First-principles data

crystal & space group & system & experiment & method & result \\
\hline
Zr$_4$CN & P2/c & - & - & DFT-PBE & E$_f$ -0.95 eV per atom \\
Mn$_2$NiAuPb$_2$ & R3m & - & - & PET-OMat-S (machine-learned potential) & elastic stiffness coefficient c$_{44}$ 22.34 GPa \\
ordered Ge$_{0.25}$Si$_{0.75}$O$_2$ & Cmmm & -0.75% uniaxial deformation along [010] & - & rigid-ion Morse (force field) & elastic strain energy 0.670 meV/atom; uniaxial stress σ (positive in tension) -3.352 GPa \\
zinc-blende GaAs & F$\bar{4}$3m & - & shear modulus 46.6 GPa, Young's modulus 119 GPa (single crystal), C11 119 GPa (300 K), C12 53.2 GPa, C44 59.44 GPa (zincblende, single crystal, 298 K, adiabatic) & MS2 & G$_{VRH}$ 44.59 GPa; isotropic Young's modulus in the Voigt–Reuss–Hill (VRH) scheme 111.5 GPa; elastic stiffness coefficient c$_{11}$ 115.7 GPa; elastic stiffness coefficient c$_{12}$ 53.54 GPa; elastic stiffness coefficient c$_{44}$ 56.82 GPa \\
tetragonal PbTiO$_3$ & - & +2% biaxial (001) strain at constant perpendicular cell length & - & r2SCANh & calculated bandgap 3.10 eV \\
ordered Ga$_{0.2}$Al$_{0.8}$P & I$\bar{4}$m2 & biaxially strained by +1% in the (001) plane & - & PW91 & calculated minimum vertical band gap 1.590 eV \\
VAlO$_3$ & R3c & AFM, alternating (0001) planes & - & DFT-PBE & theoretical density 4.409 g cm⁻³; average distance from each atom to its closest neighbor 1.899 angstrom \\
Ca3RuCrO6 & C2/c & - & - & PBE+U & largest atomic spin magnetic moment 3.520 Bohr magnetons \\
Al2S2Te & I41md & - & - & TPSS & calculated minimum vertical band gap 2.981 eV \\
ordered CoGe$_{0.125}$Si$_{0.875}$ & Cm & - & - & MACE-MPA-0 (machine-learned potential) & E$_f$ -0.49 eV per atom \\
NaCd & Pmmn & - & - & revPBE & electronic density of states near the Fermi level (within about 0.2 eV) 0.389 states/eV per atom \\
GaAlNP & Pmc2$_1$ & biaxially strained by -0.75% in the (001) plane & - & SevenNet-l3i5 (machine-learned potential) & elastic strain energy 0.790 meV/atom; mean biaxial stress (tension positive) -1.132 GPa \\